formula; space group; case; theory; remark; result; measured
S₂Ta₃; Aem2; -; MACE-MPA-0 (machine-learned potential); -; heat of formation -0.75 eV per atom; -
cubic perovskite O₃SrTi; -; -; RPBE; -; calculated minimum direct band gap 2.264 eV; smallest direct gap = 3.74 eV (photoelectrolysis quantum efficiency)
anatase HfO₂; -; -; DFT-PBE; doubtful: it includes the strain energy of another functional's geometry; heat of formation -3.53 eV per atom; HfO2 (phase not stated): formation enthalpy = -1113.5 kJ/mol (298 K)
Mg2AuCu3; R-3m; -; SevenNet-l3i5 (machine-learned potential); -; lowest zone-center optical phonon frequency (negative if imaginary) 49.20 1/cm; -
Co3NiSi8; Cmmm; -; DFT-r2SCAN; -; atomic volume 12.6 Å3/atom; -
S; P3₂21; -; DFT-PBEsol; -; "elastic stiffness c33 120.3 GPa; elastic stiffness c44 7.25 GPa; Poisson's ratio from the Hill-averaged bulk and shear moduli 0.255"; S (amorphous, glassy): Poisson's ratio = 0.379 (273 K)
hexagonal CW; P6̄m2; -1.5% biaxial strain in the (0001) plane; DFT-PBE; -; calculated bandgap 0.00 eV; unstrained CW (P-6m2): band gap = 0 eV (a metal, no gap)
K2PtBr4; P4/mmm; -; PET-OMat-S (machine-learned potential); without LO-TO splitting; highest phonon wavenumber at q = 0 (without LO–TO splitting) 221 1/cm; highest zone-centre phonon = 232 cm⁻¹ (powder, far-infrared transmission)